Calculated properties

Calculations on the (101) surface of PdInSb (space group P42/mmc) with r2SCAN yield a γ_surf of 0.58 J/m². With r2SCAN+rVV10, we obtain for CsBa3Ga5Se10Cl2 (space group P1, triclinic) a ΔHf of -1.50 eV atom⁻¹. Calculations on an isolated Sb solute atom in La7Pd3 (space group P6_3mc, hexagonal) with r2SCAN yield an enthalpy of solution of Sb substituting for Pd of -2.77 eV, an E_sol(Sb_Pd) at the solubility limit of 0.48 eV, a ΔV per Sb-for-Pd substitution of 15.1 Å^3 and a solute–vacancy binding energy of Sb substituting for Pd of 0.16 eV. With r2SCAN, we obtain for K2NiF4-type calcium orthogermanate an average volume per atom of 11.6 Å^3/atom. Experiment gives Ca2GeO4 (Pnma) a volume of 14.46 Å³/atom (295 K, diffraction). Calculations on the (111) surface of Ag16Sn7WTe8S16 (space group Fmm2, orthorhombic) with r2SCAN+rVV10 (remark: may be polar) yield a γ_surf of 0.45 J/m². With r2SCAN, we obtain for K2CeO3 (space group C2/m) a total magnetic moment per atom of 0.00 μB per atom. Calculations on AuSc3O6 (space group P-1, triclinic) with r2SCAN yield a shear modulus of 80 GPa and a Young's modulus of 210 GPa. Calculations on a Co substitutional on Si (CoSi) in MgCdSi2As4 (space group I-4, tetragonal) with the study of a defect (r2SCAN, against HSE06's band edges) yield a defect formation enthalpy at mid-gap EF under the growth conditions most favourable to the defect of 2.06 eV and an E_form (lowest-energy defect site, midgap EF, growth conditions favouring the defect) of 2.06 eV.